DFT results

With DFT (PBE), we obtain for CsRb2I3 (P-3m1) a hole effective mass (harmonic mean over directions) of 1.010 m_0 and an alloy formation enthalpy from the Pm-3m parent compounds CsI and RbI of 4.084 meV per atom.
With AM05, we obtain for NaH (Fm-3m) a hole effective mass (harmonic mean over directions) of 1.343 m_0.
Calculations on rocksalt BaSe (-1% [110] uniaxial strain) with TASK yield a hole effective mass (harmonic mean over directions) of 0.563 m_0.
Calculations on AlScN₂ (No. 115) (biaxial ε_∥ = +1.5%, (100) plane) with DFT (PBE) yield a hole effective mass (harmonic mean over directions) of 1.939 m_0, an energy difference ΔE with respect to the unstrained lattice of 5.647 meV per atom and a mean in-plane stress (negative in compression) of 4.717 GPa.
With DFT (PBEsol), we obtain for cubic AlAs a hole effective mass (harmonic mean over directions) of 0.229 m_0, a modulus of rigidity (Hill average) of 39.59 GPa, a Young's modulus (Voigt–Reuss–Hill average) of 100.4 GPa, an elastic tensor component C11 of 108.1 GPa and an elastic tensor component C12 of 54.41 GPa. In the lab, it shows a shear modulus of 42.4 GPa, a Young's modulus of 116 GPa, a C11 of 120.5 GPa (cubic, 298 K) and a C12 of 57.2 GPa (zinc blende, 300 K).
With DFT (PBEsol), we obtain for zincblende GaP (P = 1 GPa) a hole effective mass (harmonic mean over directions) of 0.211 m_0. Experimentally, GaP (sphalerite, F-43m) at ambient pressure has a hole mass of 0.67 m_e.
Calculations on alpha-GeTe (R3m) with DFT (PBEsol) yield a hole effective mass (harmonic mean over directions) of 0.122 m_0, a modulus of rigidity (Hill average) of 33.52 GPa, a Young's modulus (Voigt–Reuss–Hill average) of 80.29 GPa, an elastic tensor component C11 of 106.8 GPa and an elastic tensor component C12 of 18.85 GPa. In experiments on it, the hole mass is 0.3 m_e (2e+20 carriers per cm³, density-of-states), the shear modulus is 20 GPa (resonant ultrasound spectroscopy at room temperature) and the Young's modulus is 50.9 GPa (resonant ultrasound spectroscopy at room temperature).
Calculations on Cd₃STe₂ (No. 119) with PBEsol+D3 yield a hole effective mass (harmonic mean over directions) of 0.180 m_0.
With r2SCAN meta-GGA, we obtain for Zn₂MgTe₃ (No. 156) (keeping the MgCd₂Te₃ lattice) a hole effective mass (harmonic mean over directions) of 0.269 m_0.
Calculations on 3C-SiC (F-43m) (+1.2% uniaxial strain along [110]) with GFN1-xTB (tight binding) yield a hole effective mass (harmonic mean over directions) of 0.724 m_0, an energy difference ΔE with respect to the unstrained lattice of 1.754 meV per atom and a uniaxial stress (tension positive) of 4.154 GPa. As measured, unstrained SiC (3C, F-43m) has a hole mass of 0.45 m_e.
With DFT (PBEsol), we obtain for ZnSiN₂ (No. 166) (biaxial ε_∥ = -0.8%, (0001) plane) a hole effective mass (harmonic mean over directions) of 0.662 m_0, a modulus of rigidity (Hill average) of 133.3 GPa, a Young's modulus (Voigt–Reuss–Hill average) of 343.0 GPa, an elastic tensor component C11 of 581.5 GPa and an elastic tensor component C12 of 143.0 GPa.
With mBJ, we obtain for ZnBeSeTe (No. 156) a hole effective mass (harmonic mean over directions) of 0.427 m_0.
With DFT (PBEsol), we obtain for ilmenite TiCdO₃ (remark: doubtful) a hole effective mass (harmonic mean over directions) of 1.430 m_0.
With revPBE, we obtain for YScN₂ (No. 160) (remark: doubtful) a hole effective mass (harmonic mean over directions) of 1.651 m_0.
Calculations on InAlO3 (R3m) (-2.4% biaxial strain in the (0001) plane) with PW91 (remark: doubtful) yield a hole effective mass (harmonic mean over directions) of 1.520 m_0.
With DFT-LDA, we obtain for InScN₂ (No. 156) a hole effective mass (harmonic mean over directions) of 0.539 m_0.
With AM05, we obtain for ZnMgO₂ (No. 123) (biaxial ε_∥ = -1.2%, (001) plane) (remark: doubtful) a hole effective mass (harmonic mean over directions) of 0.725 m_0.
Calculations on α-Zr₂N₂S with WC yield a hole effective mass (harmonic mean over directions) of 0.416 m_0.
Calculations on GeSi3 (P3m1) (+1.6% biaxial strain in the (0001) plane, other dimensions held) with AM05 yield a hole effective mass (harmonic mean over directions) of 0.185 m_0, an energy difference ΔE with respect to the unstrained lattice of 7.145 meV per atom and a mean in-plane stress (negative in compression) of 3.341 GPa.
With GFN1-xTB (tight binding), we obtain for GeSiC₂ (No. 115) (-1% [001] uniaxial strain) a hole effective mass (harmonic mean over directions) of 0.648 m_0, an energy difference ΔE with respect to the unstrained lattice of 0.823 meV per atom and a uniaxial stress (tension positive) of -2.232 GPa.
Calculations on B1 SrO with DFT-LDA (remark: doubtful) yield a hole effective mass (harmonic mean over directions) of 0.805 m_0.
With WC, we obtain for LiBGeSe₄ (No. 82) (remark: doubtful) a hole effective mass (harmonic mean over directions) of 0.690 m_0.
With LDA (VWN), we obtain for Mg3ZnO4 (Pm-3m) (-2% biaxial strain in the (001) plane) (remark: doubtful) a hole effective mass (harmonic mean over directions) of 0.876 m_0.
With mBJ, we obtain for cristobalite-type BPO₄ a hole effective mass (harmonic mean over directions) of 4.978 m_0.
Calculations on w-BN (No. 186) ((11-20) in-plane biaxial strain of +1.6%, no out-of-plane cell relaxation) with DFT (PBE) yield a hole effective mass (harmonic mean over directions) of 0.687 m_0.
Calculations on BaCu2Se2 (I4/mmm) (-1.5% biaxial strain in the (001) plane) with r2SCAN meta-GGA (remark: doubtful) yield a hole effective mass (harmonic mean over directions) of 0.349 m_0.
Calculations on InNaO₂ (No. 166) with DFT (PBEsol) (remark: doubtful) yield a hole effective mass (harmonic mean over directions) of 1.401 m_0.
With PBEsol+D3, we obtain for wurtzite ZnS (biaxial ε_∥ = -1%, (0001) plane) a hole effective mass (harmonic mean over directions) of 0.433 m_0, an energy difference ΔE with respect to the unstrained lattice of 2.343 meV per atom and a mean in-plane stress (negative in compression) of -1.735 GPa. Experimentally, unstrained ZnS (P63mc) has a hole mass of 1.4 m_e (along c, top).
Calculations on zincblende InP with GLLB-SC yield a hole effective mass (harmonic mean over directions) of 0.180 m_0. In experiments on it, the hole mass is 0.4 m_e (averaged).
Calculations on antifluorite Li₂S with PBEsol+SOC yield a hole effective mass (harmonic mean over directions) of 0.698 m_0.
Calculations on KN₃ (No. 166) with r2SCAN meta-GGA yield a hole effective mass (harmonic mean over directions) of 2.339 m_0.
Calculations on NiTiSi (No. 216) with DFT-LDA yield a hole effective mass (harmonic mean over directions) of 1.174 m_0, a modulus of rigidity (Hill average) of 105.7 GPa, a Young's modulus (Voigt–Reuss–Hill average) of 266.1 GPa, an elastic tensor component C11 of 309.6 GPa and an elastic tensor component C12 of 120.4 GPa.